Computed values

Calculations on a neutral vacancy on the Te sublattice (VTe) in BiSbTe3 in P2/m (at the Te-rich extreme) with r²SCAN+rVV10 yield a defect formation energy of 1.6 eV.
Calculations on a (101)-oriented surface of La2IrCu3 in Fmmm with r2SCAN meta-GGA yield a surface energy of 1.1 J/m².
Calculations on TcCo5In2 in I4/mmm with r2SCAN meta-GGA yield a density of 9.40 g/cm³, an energy above competing phases of 192 meV/atom, a cohesive energy of 4.18 eV/atom and a states at Fermi level of 0.52 per eV per atom.
With r²SCAN+rVV10, we obtain for a (10-10)-oriented surface of Sc9Al3O2 in P-3m1 a work function of 3.5 eV.
In the lab, ZrN (Fm-3m) shows a bulk modulus of 216 GPa (single crystal, from measured single-crystal elastic constants). With r2SCAN meta-GGA, we obtain for ZrN in P63/mmc a bulk modulus of 254 GPa.
Calculations on a neutral vacancy on the N sublattice (VN) in La3SnN2 in Pmmn with r2SCAN meta-GGA yield a change of the net moment by a vacancy of 0.00 μB.
With r²SCAN+rVV10, we obtain for MgZnTeSe in I212121 a bulk modulus of 51 GPa.
With r²SCANh, we obtain for Sr7SnNb16O32 in Cm a computed band gap of 1.0 eV.
With the study of adsorption in HSE06+D4 (starting from r²SCAN's structures), we obtain for the (100) surface of BaCaZr2O6 in Imm2 an adsorption energy of F by HSE06+D4 of 0.353 eV.
Calculations on Al2SeS2 in Cc with r2SCAN meta-GGA yield a shear modulus of 25 GPa and a Young's modulus of 60 GPa.
With r²SCAN+D4, we obtain for Si2Te in P-1 an energy of formation of 0.2 eV per atom.
Calculations on V5Ge in Cmmm with r2SCAN meta-GGA yield a net moment of 0.0 μB per atom.
Calculations on Cs4Au in Cmmm with r²SCAN+rVV10 yield a volume of 81 Å³ per atom.
With HSE06 hybrid DFT, we obtain for Cu2BeSnS4 in I-42m a computed least direct gap of 1.16 eV.
With r2SCAN meta-GGA, we obtain for Mn5Ir in Cmmm a density of 9.16 g/cm³, an energy above competing phases of 12 meV/atom, a cohesive energy of 4.10 eV/atom and a states at Fermi level of 0.39 per eV per atom.
With r²SCAN+rVV10, we obtain for a (112)-oriented surface of ThNbGe2 in Pnma a surface energy of 1.5 J/m².
With r2SCAN meta-GGA, we obtain for TeSO5 in P-1 an energy of formation of -1.2 eV per atom.
With r2SCAN meta-GGA, we obtain for Nd2Ir in Pnma an energy of formation of -0.7 eV per atom.
With r2SCAN meta-GGA, we obtain for In2Te in P-3m1 a computed band gap of 0.0 eV.
Calculations on a (112)-oriented surface of Y2Ru2Al in Immm with r2SCAN meta-GGA yield a work function of 3.7 eV.
Calculations on a (010)-oriented surface of Ce3Bi2S in Immm with r2SCAN meta-GGA yield a surface energy of 0.5 J/m².
With r2SCAN meta-GGA, we obtain for Ba3In2O5Te in P4/mmm (remark: no self-trapped carrier was found) an electron self-trapping energy of 0.00 eV.
With r2SCAN meta-GGA, we obtain for TlGaTe2 in I4/mcm a density of 6.92 g/cm³, an energy above competing phases of -69 meV/atom and a cohesive energy of 2.82 eV/atom.
With DFT (PBEsol), we obtain for BaW31 in Fm-3m a shear modulus of 146 GPa and a Young's modulus of 377 GPa.